Task: estimate the DFT-PBEsol result for a (11-20) slab of RbMgCrBr6 (approximately 10 Å thick).
Answer: lattice parameter a 7.700 Å, b 11.51 Å, average distance from each atom to its closest neighbor 2.550 Å and thickness between the outermost atoms 9.881 Å

Experiment gives TaB2 (P6/mmm) a = 3.078 Å (hexagonal) and a density of 12.6 g/cm³ (AlB2 type, X-ray).
Task: estimate the DFT-r2SCAN result for AlB2-type TaB2 (P6/mmm).
Answer: lattice parameter a 3.091 Å, c-axis lattice parameter 3.304 Å, mass density 12.30 g/cm³, average distance from each atom to its closest neighbor 2.000 Å and minimum interatomic distance 1.785 Å

Q: What does DFT-HSE06 give for SrLaAgSTe2 (Cmcm)?
A: The lattice parameter a is 4.463 Å, the b is 14.60 Å, the c-axis lattice parameter is 10.93 Å, the mass density is 5.795 g/cm³, the average distance from each atom to its closest neighbor is 2.824 Å and the minimum interatomic distance is 2.646 Å.

Q: What does DFT-r2SCAN give for an O substitutional on P in In4NPAs2 (Pm) (1/4 substitution)?
A: The lattice parameter a is 6.622 Å, the b is 4.051 Å, the c-axis lattice parameter is 7.003 Å, the average nearest-neighbor distance at the 4-coordinate dopant site is 2.289 Å and the change in cell volume per atom is -2.455 %.

Q: What does DFT-r2SCAN give for Mg4IrCu3 (P4/mmm)?
A: The lattice parameter a is 4.410 Å and the c-axis lattice parameter is 6.166 Å.

Q: What does DFT-r2SCAN give for a Hf substitutional on Ta in Ta2V3Rh (P63/mmc) (1/12 substitution)?
A: The lattice parameter a is 4.999 Å, the c-axis lattice parameter is 8.352 Å, the average nearest-neighbor distance at the 16-coordinate dopant site is 3.000 Å and the change in cell volume per atom is 0.592 %.

Measurements on TiGe2 (Fddd) find a = 8.618, b = 5.037, c = 8.796 Å (powder XRD, on the paper's own axes) and a density of 6.69 g/cm³ (TiSi2 type, X-ray).
Task: estimate the DFT-r2SCAN result for C54 TiGe2 (Fddd).
Answer: lattice parameter a 5.044 Å, b 8.623 Å, c-axis lattice parameter 8.737 Å, mass density 6.752 g/cm³, average distance from each atom to its closest neighbor 2.618 Å and minimum interatomic distance 2.618 Å

Q: What does DFT-r2SCAN give for Co substituting for Ge in GeSe2 (I-42d) (1 in 10)?
A: The lattice parameter a is 5.929 Å, the c-axis lattice parameter is 9.467 Å, the average nearest-neighbor distance at the 4-coordinate dopant site is 2.276 Å and the change in cell volume per atom is -1.689 %.